{"compound": "orthorhombic InGa2Al4P7", "space_group": "Imm2", "method": "DFT-r2SCAN", "a [Å]": 3.908, "unit-cell edge length b [Å]": 3.911, "unit cell dimension c [Å]": 38.75}
{"compound": "cubic Ta3Ru", "space_group": "Pm-3n", "system": "substitutional palladium impurity at the ruthenium site, 1 out of 8", "method": "DFT-r2SCAN", "a [Å]": 5.139, "average nearest-neighbor distance at the 12-coordinate dopant site [Å]": 2.902, "volumetric strain based on volume per atom [%]": 0.252}
{"compound": "monoclinic CaMoO4", "space_group": "C2/m", "system": "substitutional bismuth impurity at the calcium site (site 1 of 2), 1 out of 4", "method": "DFT-PBEsol", "a [Å]": 10.55, "unit-cell edge length b [Å]": 10.47, "unit cell dimension c [Å]": 7.377, "average nearest-neighbor distance at the 6-coordinate dopant site [Å]": 2.594, "volumetric strain based on volume per atom [%]": 1.096}
{"compound": "Ta5Sn", "system": "(010)-oriented film, film thickness ~14 Å, {110}-oriented with respect to the parent cubic axes", "method": "DFT-PBEsol", "a [Å]": 3.458, "unit-cell edge length b [Å]": 4.588, "avg. NN distance r_NN [Å]": 2.810, "vertical height h between the lowest and highest atoms [Å]": 11.32}
{"compound": "tetragonal TiAu3Zn2", "space_group": "P4/mmm", "method": "DFT-r2SCAN", "a [Å]": 3.067, "unit cell dimension c [Å]": 10.26}
{"compound": "monoclinic LiCO2", "space_group": "P21/c", "system": "substitutional nitrogen impurity at the carbon site, 1 out of 8", "method": "DFT-PBEsol", "a [Å]": 3.695, "unit-cell edge length b [Å]": 4.965, "unit cell dimension c [Å]": 9.789, "average nearest-neighbor distance at the 2-coordinate dopant site [Å]": 1.289, "volumetric strain based on volume per atom [%]": -2.779}
{"compound": "BaCu2O2", "space_group": "I41/amd", "system": "Au substituting for Cu, 1 in 12", "method": "DFT-HSE06", "a [Å]": 5.780, "unit cell dimension c [Å]": 10.08, "average nearest-neighbor distance at the 2-coordinate dopant site [Å]": 2.020, "volumetric strain based on volume per atom [%]": 1.237}
{"compound": "tetragonal NiAl5", "space_group": "P4/mmm", "method": "DFT-r2SCAN", "a [Å]": 2.795, "unit cell dimension c [Å]": 11.17, "density ρ [g cm⁻³]": 3.684, "avg. NN distance r_NN [Å]": 2.643, "smallest interatomic separation [Å]": 2.490}
{"compound": "monoclinic La3NTe3", "space_group": "C2/m", "system": "substitutional phosphorus impurity at the tellurium site (next to 5 La and 1 Te), dopant: P, 16.7%", "method": "DFT-HSE06", "a [Å]": 8.476, "unit-cell edge length b [Å]": 13.10, "unit cell dimension c [Å]": 7.862, "average nearest-neighbor distance at the 6-coordinate dopant site [Å]": 3.077, "volumetric strain based on volume per atom [%]": -3.813}
{"compound": "Cs2CdPb", "space_group": "Cmcm", "system": "K substituting for Cs, 6.25% K", "method": "DFT-HSE06", "a [Å]": 12.15, "unit-cell edge length b [Å]": 8.986, "unit cell dimension c [Å]": 7.125, "average nearest-neighbor distance at the 15-coordinate dopant site [Å]": 4.360, "volumetric strain based on volume per atom [%]": -1.053}
{"compound": "trigonal CdSb2O6", "space_group": "P-31m", "measured": "a = 5.237, c = 4.799 Å (powder XRD)", "method": "DFT-r2SCAN", "a [Å]": 5.264, "unit cell dimension c [Å]": 4.836}
{"compound": "monoclinic La3Pt2Ge4", "space_group": "C2/m", "method": "DFT-r2SCAN", "a [Å]": 11.45, "unit-cell edge length b [Å]": 4.347, "unit cell dimension c [Å]": 8.561, "density ρ [g cm⁻³]": 8.710, "avg. NN distance r_NN [Å]": 2.719, "β (conventional cell) [deg]": 100.8}